Simulation summary

When Mn4Te3Se in R-3m, no. 166 (uniaxial [0001] strain of -0.75%) is calculated with PBEsol, the volume per atom is 22 Å^3/atom.

We ran PBE on TiNbRu2 intermetallic in P4/mmm, no. 123 and found that its volume per atom is 15 Å^3/atom.

When KLaTi2O6 (potassium lanthanum titanium oxide) in P4/mmm, no. 123 (starting from the Amm2 structure) is calculated with PBEsol, the volume per atom is 12 Å^3/atom.

We ran EAM (force field) on hcp Fe (uniaxial [11-20] strain of +3%) (remark: doubtful) and found that its volume per atom is 11 Å^3/atom. In experiments on unstrained Fe (Im-3m), the volume is 11.76 Å³/atom (298 K, diffraction).

When NaMgBO3 in C2/c (+1% uniaxial strain along [100]) is calculated with PBE, the volume per atom is 10 Å^3/atom. In experiments on unstrained NaMgBO3 (C2/c), the volume is 10.02 Å³/atom (295 K, diffraction).

We ran SevenNet-0 (machine-learned potential) on ScSr2BiO6 in Imm2 and found that its volume per atom is 15 Å^3/atom.

We ran PBE on ScCu2InO4 (scandium copper indium oxide) in P-3m1, no. 164 (+1% (0001) biaxial strain) and found that its volume per atom is 14 Å^3/atom.

When VNbN2 (vanadium niobium nitride) in P3m1, no. 156 is calculated with PBE, the volume per atom is 12 Å^3/atom.

When Ti3W3Al2C4 in P3m1 is calculated with MACE-MPA-0 (machine-learned potential), the volume per atom is 12 Å^3/atom.

We ran PBE+D3(BJ) on Bi2S3 (bismuth sulfide) in R-3m, no. 166 (uniaxial [11-20] strain of +1%) and found that its volume per atom is 25 Å^3/atom. Measurements on unstrained Bi2S3 (Pnma) find a volume of 25.36 Å³/atom (diffraction).

We ran PBE on Ta2Nb2AsP3 in C2, no. 5 and found that its volume per atom is 16 Å^3/atom.

When GaAlN2 in P3m1 is calculated with PBE, the volume per atom is 11 Å^3/atom.

When NbZrCN in R3m, no. 160 (pressurized to 5 GPa) is calculated with MACE-MPA-0 (machine-learned potential), the volume per atom is 12 Å^3/atom.

When FePt3Ni2 in Pmmm (+0.5% biaxial strain in the (001) plane) is calculated with PET-OMat-S (machine-learned potential), the volume per atom is 14 Å^3/atom.

When WMo3S4Se4 in P3m1 (+3% uniaxial strain along [11-20]) is calculated with PET-MAD-S 1.6+D3(BJ) (machine-learned potential), the volume per atom is 20 Å^3/atom.

When Hf2ZrTiO8 (hafnium zirconium titanium oxide) in Pmm2, no. 25 (+2% (001) biaxial strain) is calculated with PBEsol, the volume per atom is 20 Å^3/atom.

When Pb2SSe in P4/mmm, no. 123 (uniaxial [001] strain of -2%) is calculated with PBE, the volume per atom is 28 Å^3/atom.

We ran PBE on NiZn intermetallic in R-3m, no. 166 and found that its volume per atom is 12 Å^3/atom. In the lab, NiZn (Pm-3m) shows a volume of 12.30 Å³/atom (diffraction).

We ran PET-MAD-S 1.6 (machine-learned potential) on Si2CGe in P-4m2, no. 115 (uniaxial [100] strain of -2%) and found that its volume per atom is 15 Å^3/atom.

We ran PBEsol+D3(BJ) on InAs (indium arsenide) (+2.4% (111) biaxial strain) and found that its volume per atom is 29 Å^3/atom. Experimentally, unstrained InAs (F-43m) has a volume of 27.79 Å³/atom (diffraction).

We ran PET-OMat-S (machine-learned potential) on Sn6P3I2Cl in C2/m, no. 12 (pressurized to 0.5 GPa) and found that its volume per atom is 29 Å^3/atom.

We ran MS2 on Pt6GeSi2 in P31m, no. 157 (pressurized to 6 GPa) and found that its volume per atom is 14 Å^3/atom.

When IrPt intermetallic in Pm-3m, no. 221 is calculated with PBEsol, the volume per atom is 15 Å^3/atom.

We ran GFN1-xTB (tight binding) on InGaN2 (indium gallium nitride) in P3m1, no. 156 (pressurized to 6 GPa) and found that its volume per atom is 14 Å^3/atom.